[GGA-PBEsol] RhIr2S8 (P-1): DOS within ~0.4 eV of EF = 0.353 states/eV per atom, mixing energy relative to Ir3S8 and Rh3S8 in the R-3 structure = 1.063 meV/atom
[HSE] Ga5ZnAg6 (C2/m), neutral Ag_Ga (next to 6 Ag and 6 Ga), relative to the pure elements, supercell of 36 atoms (remark: doubtful: it includes the strain energy of another functional's geometry): energy of formation = 0.02 eV
[LDA+U] antiferrodistortive strontium titanium trioxide, Li_Ti, on 1 of 8 sublattice sites (remark: doubtful: the moment doesn't fit the electron count, so bands are partly filled on this k-mesh): net magnetic moment of the simulation cell (spin only) = 1.2 μ_B, maximum local spin moment = 0.178 μ_B
[HSE] Al2SrTe4 (Cccm), Sn_Al, on 1 of 8 sublattice sites: energy of substitution = 1.65 eV
[HSE] Ru2Ni3Al5 (Cmmm): volume = 12.4 Å³ per atom
[HSE] chi-Co3W, Ag_W, on 1 of 6 sublattice sites (remark: doubtful: the cell isn't fully relaxed): DOS within ~0.4 eV of EF = 0.420 states/eV per atom, spin polarisation of the electronic states near the Fermi level = 5.44 %, net magnetic moment of the simulation cell (spin only) = 35.41 μ_B, maximum local spin moment = 2.111 μ_B
[HSE] ZnBeS2 (I-42d), neutral V_Zn, relative to the pure elements, supercell of 32 atoms (remark: doubtful: it includes the strain energy of another functional's geometry): energy of formation = 4.54 eV
[HISS] (100)-oriented NiCoRu surface (C2/m), 5.2 Å thick film: DOS within ~0.2 eV of EF = 0.423 states/eV per atom, spin polarisation of the electronic states near the Fermi level = -30.80 %, maximum local spin moment = 2.102 μ_B
[DFT-LDA] W3MoCrN5 (P3m1): DOS within ~0.4 eV of EF = 0.621 states/eV per atom
[mBEEF] SnMgSr (Pnma): volume = 29.6 Å³ per atom [lab value: volume 29.35 Å³/atom (diffraction)]
[HSE] AuFr4Br3 (Cmmm), neutral V_Br (site 2 of 2), relative to the pure elements, supercell of 32 atoms: energy of formation = 4.07 eV
[optB88-vdW] Ru4LaB4 (P4_2/n), Ce_La, on 1 of 4 sublattice sites (remark: doubtful: it includes the strain energy of another functional's geometry): energy of substitution = -0.08 eV
[r²SCAN] Zn3Au3Ca, slab model of the (0001) surface, ~10 Å thick, indexed on the ordered crystal's axes, outermost Ca replaced by Sr: WF = 2.88 eV
[HSE] SnGa4Zn3Ca2 (P-4m2), neutral V_Zn (5-fold site), cell size N_atoms = 30: DOS within ~0.4 eV of EF = 0.264 states/eV per atom
[vdW-DF-cx] Al3InAs4 (I2_12_12_1), neutral As_In, relative to the pure elements, supercell of 32 atoms (remark: doubtful: it includes the strain energy of another functional's geometry): energy of formation = 1.65 eV
[GGA-PBEsol] TaNb3Ni12 (Immm): volume = 11.9 Å³ per atom
[HSE] AgRbSe3 (C2/c), Cl_Se (4-fold site), on 1 of 18 sublattice sites: theoretical widest gap in the density of states around EF = 1.263 eV, theoretical energy of the lowest unoccupied state relative to the highest occupied state = 0.000 eV
[DFT-LDA] Zn2In2S5 (R3m), Ag substituting for Zn (site 1 of 2), 1 in 8 (remark: doubtful: it includes the strain energy of another functional's geometry): energy of substitution = 1.48 eV
[PBEsol+DMFT] angelellite (Fe4As2O11), Mn_Fe (site 2 of 2), on 1 of 8 sublattice sites (remark: not the ground state): largest lasting magnetic moment of any d shell in the paramagnetic regime = 4.731 μ_B, max. d-shell μ_inst = 4.756 μ_B
[HSE] (101)-oriented W3V2Ta surface (P4/mmm), 11.8 Å thick film: WF = 3.89 eV
[HSE] SnZr2 (Pnma) (remark: doubtful: it includes the strain energy of another functional's geometry): formation energy from the elements = -0.55 eV atom⁻¹
[SOGGA11] Co3RuSr2Ge4 (C222), Al_Ge (next to 4 Co), on 1 of 12 sublattice sites (remark: doubtful: it includes the strain energy of another functional's geometry): energy of substitution = 0.64 eV
[HSE] Ge7C (Imm2), Mn substituting for Ge (site 5 of 7), 1 in 28 (remark: doubtful: the moment doesn't fit the electron count, so bands are partly filled on this k-mesh): theoretical energy of the lowest unoccupied state relative to the highest occupied state = 0.000 eV, net magnetic moment of the simulation cell (spin only) = 3.5 μ_B, maximum local spin moment = 3.527 μ_B
[HSE] ReZrS4 (C2/m) (remark: doubtful: the cells may differ in a second way, such as a distortion that only some of them made, so their differences needn't come from the stated change): theoretical bandgap energy = 0.00 eV